{"formula": "Sn₃FeCa", "sg": "Pm3̄n", "xc": "r2SCAN meta-GGA", "theoretical energy gap [eV]": 0.0}
{"formula": "Sc₃LaO₆", "sg": "Pc", "xc": "r2SCAN meta-GGA", "theoretical energy gap [eV]": 4.2}
{"formula": "PtO(NO3)2", "sg": "P21", "xc": "r2SCAN+rVV10", "theoretical energy gap [eV]": 1.9}
{"formula": "MnSi₂Bi", "sg": "P4/nmm", "xc": "r2SCAN+rVV10", "theoretical energy gap [eV]": 0.0}
{"formula": "anatase-type ZrO₂", "xc": "r2SCANh", "theoretical energy gap [eV]": 5.4, "measured": "ZrO2 (P21/c): band gap = 5.5 eV"}
{"formula": "PbSr₂TeSe₂", "sg": "I4/mmm", "xc": "HSE06 hybrid DFT", "theoretical energy gap [eV]": 1.7}
{"formula": "Ca₂Bi₂P₃O₁₂Cl", "sg": "P1", "xc": "r2SCAN+rVV10", "theoretical energy gap [eV]": 3.2}
{"formula": "Al₄Pt₅Rh₂Y", "sg": "I4/mmm", "xc": "r2SCAN meta-GGA", "theoretical energy gap [eV]": 0.0}
{"formula": "Cd₃SeS₂", "sg": "Cc", "xc": "r2SCAN+rVV10", "theoretical energy gap [eV]": 1.3}
{"formula": "Pt₄Ti₃Sb₄", "sg": "I4̄2m", "xc": "HSE06 with spin-orbit coupling", "theoretical energy gap [eV]": 1.4}
{"formula": "La3TiO6", "sg": "Cmc21", "xc": "HSE06 hybrid DFT", "theoretical energy gap [eV]": 1.6}
{"formula": "P₂O₅", "sg": "P2₁/m", "xc": "HSE06 hybrid DFT", "theoretical energy gap [eV]": 7.1, "measured": "P2O5 (amorphous): optical gap = 8.6 eV (UV absorption edge)"}